{"compound": "AlSiTa", "space_group": "P3212, trigonal", "system": "(0001) surface, film thickness 9.0 Å", "method": "WC", "remark": "doubtful: it includes the strain energy of another functional's geometry", "surface energy σ [J/m2]": 2.19}
{"compound": "BiLa4Te7", "space_group": "P-4m2, tetragonal", "system": "neutral V_Te (site 1 of 5), 24-atom supercell", "method": "r2SCAN+SOC", "D(E) averaged from about 0.4 eV below to about 0.4 eV above EF [states/eV per atom]": 0.244}
{"compound": "Ga2SbY", "space_group": "P4/mmm, tetragonal", "system": "neutral V_Y, 32-atom supercell", "method": "r²SCAN", "mean outward displacement of first-shell atoms from the defect site [Å]": -0.154, "maximum host-atom displacement Δr_max [Å]": 0.171}
{"compound": "Ba2CdBi2", "space_group": "Cmc21", "system": "(100) surface, 10.0 Å film", "method": "r²SCAN", "electron affinity [eV]": 2.99}
{"compound": "MgO8P2Sn", "space_group": "C2/m, monoclinic", "system": "Bi_Sn, substituted fraction x = 1/4", "method": "r²SCAN", "computed largest eigenvalue gap in the neighborhood of the Fermi level [eV]": 2.894, "computed E_LUMO − E_HOMO [eV]": 0.323}
{"compound": "AsBaLi", "space_group": "P-6m2, hexagonal", "system": "Sr_Ba, substituted fraction x = 1/8", "method": "r²SCAN", "length of lattice vector a [Å]": 4.512, "c-axis lattice parameter [Å]": 4.566, "avg. dopant–NN distance (12 neighbors) [Å]": 3.432, "volumetric strain based on volume per atom [%]": -1.334}
{"compound": "AsNiPt5", "space_group": "Pmmm, orthorhombic", "system": "Zn_As, substituted fraction x = 1/4", "method": "PET-OMat-S (machine-learned potential)", "ΔE_sub [eV]": 0.24}
{"compound": "NbO10VW2", "space_group": "P4mm, tetragonal", "system": "neutral Vac_O (next to 1 Nb and 1 W), 28-atom supercell", "method": "HISS", "computed E_LUMO − E_HOMO [eV]": 1.165, "total spin magnetic moment of the cell [Bohr magnetons]": 2, "highest spin moment of any atom [Bohr magnetons]": 0.778}
{"compound": "CoNbP", "space_group": "Pnma, orthorhombic", "method": "vdW-DF-cx", "D(E) averaged from about 0.4 eV below to about 0.4 eV above EF [states/eV per atom]": 0.724}
{"compound": "ThTl2Au2Te4", "space_group": "C2/m", "system": "Cd substituting for Tl, 1 in 8", "method": "PET-MAD-S 1.6 (machine-learned potential)", "ΔE_sub [eV]": 0.63}
{"compound": "MoAl5", "space_group": "R-3c", "system": "Ag substituting for Mo, 25% Ag", "method": "r2SCAN+D3(BJ)", "D(E) averaged from about 0.4 eV below to about 0.4 eV above EF [states/eV per atom]": 0.359}
{"compound": "BaNiF6", "space_group": "R-3m", "system": "(11-20) surface, 7.3 Å film", "method": "HISS+SOC", "remark": "doubtful: it includes the strain energy of another functional's geometry", "surface energy σ [J/m2]": 0.23}
{"compound": "As2CsInMg", "space_group": "C2/m, monoclinic", "method": "N12-SX", "computed Eg^dir [eV]": 1.370}
{"compound": "NiSiTh", "space_group": "I41md, tetragonal", "system": "(110) surface, film thickness 5.7 Å", "method": "LDA", "WF [eV]": 3.77}
{"compound": "Mg2N2Zn", "space_group": "C2/m, monoclinic", "system": "neutral Mg_Zn, 40-atom supercell, elemental reference states", "method": "LDA", "remark": "doubtful: it includes the strain energy of another functional's geometry", "ΔEf [eV]": -0.74}
{"compound": "TiV3", "space_group": "P4/nmm, tetragonal", "system": "(001) surface, film thickness 12.5 Å", "method": "HSE03", "D(E) averaged from about 0.2 eV below to about 0.2 eV above EF [states/eV per atom]": 1.322}
{"compound": "CdPPd5", "space_group": "P4/mmm, tetragonal", "system": "Se_P, substituted fraction x = 1/4", "method": "TM", "remark": "doubtful: it includes the strain energy of another functional's geometry", "ΔE_sub [eV]": 1.24}
{"compound": "Sb2SnTe4", "space_group": "R-3m, rhombohedral", "system": "Ru_Sb, substituted fraction x = 1/8", "method": "HSE", "remark": "doubtful: it includes the strain energy of another functional's geometry", "ΔE_sub [eV]": 0.35}
{"compound": "AlAsCdSe", "space_group": "R3m, rhombohedral", "method": "r²SCAN", "volume [Å3/atom]": 25.4}
{"compound": "TaSn3S6Se2", "space_group": "Pm", "system": "sheet, 1 layer", "method": "LDA", "remark": "doubtful", "WF [eV]": 5.59}
{"compound": "SrGa6", "space_group": "P4/mmm", "system": "Hg substituting for Ga (3-fold site), 1 in 24", "method": "r²SCAN", "length of lattice vector a [Å]": 4.358, "c-axis lattice parameter [Å]": 7.804, "avg. dopant–NN distance (3 neighbors) [Å]": 2.619, "volumetric strain based on volume per atom [%]": 1.434}
{"compound": "Fe5GaV4", "space_group": "P4/mmm, tetragonal", "system": "(110) surface, film thickness 8.0 Å", "method": "GGA-PBEsol", "surface energy σ [J/m2]": 2.47}
{"compound": "CdCu2O3", "space_group": "Pmmn, orthorhombic", "method": "GGA-PBEsol", "D(E) averaged from about 0.4 eV below to about 0.4 eV above EF [states/eV per atom]": 0.294}
{"compound": "Nb2Rh9Sc", "space_group": "P4/mmm, tetragonal", "method": "mBEEF", "D(E) averaged from about 0.4 eV below to about 0.4 eV above EF [states/eV per atom]": 0.685}
{"compound": "In3N2Y9", "space_group": "P-3m1, trigonal", "system": "P_N, substituted fraction x = 1/4", "method": "r²SCAN", "D(E) averaged from about 0.4 eV below to about 0.4 eV above EF [states/eV per atom]": 0.704}
{"compound": "CoPt", "space_group": "R3m, rhombohedral", "method": "r²SCAN", "D(E) averaged from about 0.4 eV below to about 0.4 eV above EF [states/eV per atom]": 0.954, "spin polarisation near the Fermi level [%]": -52.47, "highest spin moment of any atom [Bohr magnetons]": 2.093, "expt.": "CoPt (P4/mmm): ordered moment = 1.7 μB (for Co, on a powder)"}
{"compound": "Li7NaO8", "space_group": "Imm2, orthorhombic", "method": "LDA", "hole effective mass (harmonic mean over directions) [m0]": 3.124}
{"compound": "MnTiVSe4", "space_group": "P1", "system": "Ru substituting for Ti, 1 in 4", "method": "HISS", "computed largest eigenvalue gap in the neighborhood of the Fermi level [eV]": 1.577, "computed E_LUMO − E_HOMO [eV]": 1.577, "total spin magnetic moment of the cell [Bohr magnetons]": 0.000, "highest spin moment of any atom [Bohr magnetons]": 4.604}
{"compound": "Ge2PtTi6", "space_group": "P-62m, hexagonal", "method": "HSE", "volume [Å3/atom]": 16.2}
{"compound": "Al4CuPdY2", "space_group": "Amm2, orthorhombic", "system": "Au_Cu, substituted fraction x = 1/4", "method": "r²SCAN", "ΔE_sub [eV]": -0.96}
{"compound": "inverse perovskite InNSm3", "system": "Sn_In, substituted fraction x = 1/8", "method": "r²SCAN", "ΔE_sub [eV]": -1.61}
{"compound": "CoHfRuSc", "space_group": "F-43m, cubic", "system": "Ni_Co, substituted fraction x = 1/8", "method": "r2SCAN+rVV10", "remark": "doubtful: the cells may be in different spin or electronic states, so their differences needn't come from the stated change", "ΔE_sub [eV]": -1.11}